Simulation summary

At the r2SCAN level, MgLa2Y (space group I-4m2, tetragonal) shows a product of resistivity and electron mean free path along the c direction of 19.85 10⁻¹⁶ Ω m².
According to AM05, CuAlSnTe4 (space group I-4, tetragonal) has a K_0 of 34 GPa.
At the MS-B86bl level, LaAg2GaS4 (space group I-4) shows a theoretical E_gap of 1.8 eV.
At the PET-MAD-S 1.6 (machine-learned potential) level, Lu3ScIn4 (space group I4/mmm, tetragonal) shows a VRH shear modulus G of 34.03 GPa, a polycrystalline Young's modulus (Hill) of 84.92 GPa, an ω_max(Γ) of the simulation cell of 181.6 cm^-1, a ΔE_mix vs. P4/mmm ScIn and P4/mmm LuIn of 8.904 meV/atom, an isotropic Poisson ratio (VRH) of 0.248 and a speed of sound (longitudinal, polycrystalline) of 3.384 km/s.
According to PBEsol, zinc-blende beryllium selenide has a mean atomic volume of 17 Å³ per atom.
According to PBEsol, Ni2CuAl (space group I-4m2, tetragonal) has a mean atomic volume of 11 Å³ per atom.
At the WC level, NiPtF6 (space group R-3, rhombohedral) (biaxial ε_∥ = +1.5%, (10-10) plane) shows a total magnetic moment per atom of 0.2 μB per atom. In experiments on unstrained NiPtF6 (LiSbF6 type, R-3), the saturation moment per atom is 0.136 μB (4.2 K, magnetization vs 1/H).
According to r2SCAN, CV2 (space group P-3m1, trigonal) ([0001] axis strained uniaxially by +1%) has a lattice parameter a of 2.872 Å, a cell length c of 4.547 Å, a D_calc of 5.823 g cm⁻³, a mean nearest-neighbour distance of 2.019 Å, a minimum distance from V to its nearest neighbors of 2.019 Å and a longest V bond length in the first coordination shell of 2.019 Å. In experiments on unstrained CV2 (Mo2C type, P-3m1), the density is 5.75 g/cm³ (x-ray). In experiments on unstrained CV2 (Mo2C type, pseudohexagonal, P-3m1), a = 2.906, c = 4.597 Å.
At the PBEsol level, Zn2SeS (space group Cm) shows a mean atomic volume of 21 Å³ per atom.
According to r2SCAN+D3(BJ), TaWS2Se2 (space group P3m1, trigonal) (remark: without LO-TO splitting) has an ω_max(Γ) of 410 cm^-1.
At the PBEsol level, antiperovskite Na3TeH shows a mean atomic volume of 21 Å³ per atom.
According to PBEsol, lanthanum digermanide (LaGe2) (space group I4_1/amd, tetragonal) (using the LaSi2 cell parameters) has an electronic DOS in a window of about ±0.2 eV centered on the Fermi energy of 0.472 states/eV per atom, an isotropically averaged Drude plasma energy of 5.035 eV, an intraband plasma frequency ω_p (E ∥ ab) of 4.954 eV, a Drude ħω_p (c-axis component) of 5.194 eV, a product of resistivity and electron mean free path, averaged over directions of 13.34 10⁻¹⁶ Ω m² and a ρλ perpendicular to the c-axis of 13.57 10⁻¹⁶ Ω m².
According to PET-OMAD-S (machine-learned potential), SrMgZn (space group P4/nmm, tetragonal) has an elastic constant C44 of 18.33 GPa, an isotropic Poisson ratio (VRH) of 0.291, a speed of sound (longitudinal, polycrystalline) of 3.554 km/s, a shear sound speed (polycrystalline) of 1.930 km/s and a Debye temperature (elastic) of 213.2 K.
According to PBEsol, B3N2P (space group I-4m2, tetragonal) (remark: without LO-TO splitting) has an ω_max(Γ) of 1035 cm^-1.
At the HSE06+D3 level, AsSBr (space group P2_1/m, monoclinic) shows a theoretical E_gap of 1.9 eV. As measured, AsSBr (phase not stated) has an optical gap of 2.67 eV (absorption edge).
According to PBEsol, Ti2Pd2Zn2InAl (space group P-4m2, tetragonal) has an electronic DOS in a window of about ±0.2 eV centered on the Fermi energy of 0.492 states/eV per atom, a VRH shear modulus G of 37.95 GPa, a polycrystalline Young's modulus (Hill) of 104.3 GPa, an elastic constant C11 of 227.0 GPa, an elastic constant C12 of 58.97 GPa and an elastic constant C13 of 129.5 GPa.
At the LDA level, AgIn2AsTe2 (space group I-4m2, tetragonal) shows a heat of formation of -0.2 eV/atom.
According to HSE06, BaMg2H6 (space group P4/mmm) (remark: without LO-TO splitting) has an ω_max(Γ) of 1791 cm^-1.
According to WC, LaAgF4 (space group P4/mmm, tetragonal) has a lowest zone-center optical phonon frequency (negative if imaginary) of 73.05 cm^-1.
At the HSE06 level, Pb3SnS4 (space group R-3m, rhombohedral) (biaxial ε_∥ = -1.2%, (0001) plane) shows a mean atomic volume of 26 Å³ per atom.
According to LDA, HgAlGaSe2 (space group C2/m, monoclinic) has an ω_max(Γ) of the simulation cell of 405.4 cm^-1.
According to Vashishta (force field), indium(III) phosphide (InP) (biaxial ε_∥ = -2%, (110) plane) has a lowest zone-center optical phonon frequency (negative if imaginary) of 333.1 cm^-1.
According to PBEsol, Al6AsPS4 (space group C2/m, monoclinic) has a lowest zone-center optical phonon frequency (negative if imaginary) of 92.02 cm^-1.
According to PBEsol, hcp elemental silver (space group P6_3/mmc, hexagonal) has a mean atomic volume of 17 Å³ per atom. As measured, Ag (P63/mmc) has a volume of 17.81 Å³/atom (diffraction).